Simulation summary

DFT (PBEsol) predicts that NiAgIr2 in P4/mmm (on the lattice of NiAgCu2) has a density of states within about 0.2 eV of the Fermi level of 1.208 states/eV per atom, a largest spin moment on one atom of 0.000 μB, a Drude plasma energy (mean over directions) of 7.315 eV, a Drude plasma energy (in the basal plane) of 7.543 eV, a Drude plasma energy (along c) of 6.836 eV and a resistivity times mean free path, ρλ (mean over directions) of 4.715 10⁻¹⁶ Ω m².

r2SCAN+SOC predicts that HfZrTi2N4 in P4mm has a density of states within about 0.2 eV of the Fermi level of 0.389 states/eV per atom.

DFT (r2SCAN) predicts that Li3In2 in R-3m has a density of states within about 0.2 eV of the Fermi level of 0.202 states/eV per atom.

DFT (PBE) predicts that TiH2 in I4/mmm (on the lattice of ZrH2) has a density of states within about 0.2 eV of the Fermi level of 0.426 states/eV per atom and a mean Fermi velocity of 2.223 10⁵ m/s.

RPBE predicts that TaMo3N4 in P-6m2 has a density of states within about 0.2 eV of the Fermi level of 0.338 states/eV per atom.

DFT (r2SCAN) predicts that rock-salt ScSb in Fm-3m has a density of states within about 0.2 eV of the Fermi level of 0.144 states/eV per atom.

WC predicts that CaZn2Sb2 in P-3m1 has a density of states within about 0.2 eV of the Fermi level of 0.042 states/eV per atom.

DFT (PBEsol) predicts that WMoCSi in P3m1 has a density of states within about 0.2 eV of the Fermi level of 0.344 states/eV per atom, a mean Fermi velocity of 4.437 10⁵ m/s, a shear modulus (Hill average) of 170.3 GPa, a Young's modulus (Hill average) of 426.7 GPa, an elastic constant C11 of 445.9 GPa and an elastic constant C12 of 182.5 GPa.

RPBE gives TiAl in I41/amd a density of states within about 0.2 eV of the Fermi level of 0.556 states/eV per atom and a mean Fermi velocity of 3.044 10⁵ m/s.

DFT (r2SCAN) predicts that Ti in Fm-3m (+0.8% biaxial strain in the (111) plane) has a density of states within about 0.2 eV of the Fermi level of 1.584 states/eV per atom, a mean Fermi velocity of 3.426 10⁵ m/s, a Drude plasma energy (mean over directions) of 5.555 eV, a Drude plasma energy (in the basal plane) of 5.565 eV, a Drude plasma energy (along c) of 5.536 eV and a resistivity times mean free path, ρλ (mean over directions) of 6.043 10⁻¹⁶ Ω m². When unstrained Ti (P63/mmc) is measured, the plasma energy is 2.52 eV (Drude fit by eye to infrared optical constants).

WC gives RuB2 in Fddd (remark: doubtful) a density of states within about 0.2 eV of the Fermi level of 0.059 states/eV per atom.

DFT (PBE) gives ZrVC in R3m a density of states within about 0.2 eV of the Fermi level of 0.864 states/eV per atom and a mean Fermi velocity of 2.942 10⁵ m/s.